DFT results

When arsenic replacing silicon (As_{Si}) in scandium zinc silicide (ScZnSi) in #187 (on 1 of 12 sublattice sites) is calculated with DFT-PBE, the lattice parameter a is 4.028 Å, the lattice parameter c is 3.737 Å, the average nearest-neighbor distance at the 3-coordinate dopant site is 2.387 Å and the ΔV_atom/V_atom is 5.959 %.
We ran DFT-PBEsol on titanium replacing scandium (Ti_{Sc}) in ordered Sc0.5In0.5N in #166 (on 1 of 7 sublattice sites) and found that its lattice parameter a is 3.232 Å, its lattice parameter c is 15.62 Å, its average nearest-neighbor distance at the 6-coordinate dopant site is 2.172 Å and its ΔV_atom/V_atom is -0.888 %.
When gallium replacing silicon (Ga_{Si}) (next to 1 Ge, 4 Si and 5 W) in W3Ge2Si4 in #12 (dopant: Ga, 12.5%) is calculated with DFT-PBEsol, the lattice parameter a is 12.17 Å, the cell length b is 4.584 Å, the lattice parameter c is 4.608 Å, the average nearest-neighbor distance at the 10-coordinate dopant site is 2.664 Å and the ΔV_atom/V_atom is 0.910 %.
We ran DFT-PBE on cadmium replacing indium (Cd_{In}) in indium arsenide (InAs) in #44 (1-in-16 doping, with +2.25% equibiaxial strain parallel to (110)) and found that its lattice parameter a is 4.300 Å, its cell length b is 4.463 Å, its lattice parameter c is 6.312 Å, its average nearest-neighbor distance at the 4-coordinate dopant site is 2.688 Å and its ΔV_atom/V_atom is -0.362 %.
When arsenic replacing tellurium (As_{Te}) (site 3 of 4) in Cd3SeTe2 in #156 (on 1 of 12 sublattice sites) is calculated with DFT-PBEsol, the lattice parameter a is 4.461 Å, the lattice parameter c is 22.11 Å, the average nearest-neighbor distance at the 4-coordinate dopant site is 2.577 Å and the ΔV_atom/V_atom is -1.289 %.
In the lab, Cu3SbS4 (I-42m) shows a = 5.38 Å (X-ray powder photographs). We ran DFT-r2SCAN on famatinite Cu3SbS4 and found that its lattice parameter a is 5.371 Å and its lattice parameter c is 10.74 Å.
When a sheet of Hf2ZrS6 is calculated with DFT-PBE, the lattice parameter a is 6.333 Å, the mean nearest-neighbour distance is 2.554 Å, the thickness between the outermost atoms is 2.893 Å and the average distance between Hf and its 6 nearest neighbours is 2.552 Å.
We ran DFT-r2SCAN on Cd substituting for Al in NiAl2 in P-3m1 (5.56% Cd) and found that its lattice parameter a is 2.786 Å, its lattice parameter c is 6.099 Å, its average nearest-neighbor distance at the 3-coordinate dopant site is 2.621 Å and its ΔV_atom/V_atom is 1.924 %.
We ran DFT-r2SCAN on boron replacing nitrogen (B_{N}) (site 2 of 3) in Ti4Hf2C3N3 in #5 (on 1 of 9 sublattice sites) and found that its lattice parameter a is 5.405 Å, its cell length b is 9.338 Å, its lattice parameter c is 5.405 Å, its average nearest-neighbor distance at the 6-coordinate dopant site is 2.224 Å and its ΔV_atom/V_atom is 0.965 %.
When Mg substituting for Si in Ge2SiC in P3m1 (1 in 9) is calculated with DFT-PBEsol, the lattice parameter a is 3.492 Å, the lattice parameter c is 6.135 Å, the ⟨dNN⟩ at the dopant site is 2.024 Å and the ΔV_atom/V_atom is -0.645 %.
When arsenic replacing tin (As_{Sn}) in ordered Sn0.125Ge0.625Si0.25 in #156 (on 1 of 4 sublattice sites) is calculated with DFT-r2SCAN, the lattice parameter a is 4.020 Å, the lattice parameter c is 13.25 Å, the average nearest-neighbor distance at the 4-coordinate dopant site is 2.509 Å and the ΔV_atom/V_atom is -1.078 %.
We ran DFT (LDA) on Zn2SeTe in P3m1 and found that its lattice parameter a is 4.090 Å, its lattice parameter c is 6.729 Å, its density ρ is 5.745 g/cc, its mean nearest-neighbour distance is 2.465 Å and its closest atom–atom distance is 2.417 Å.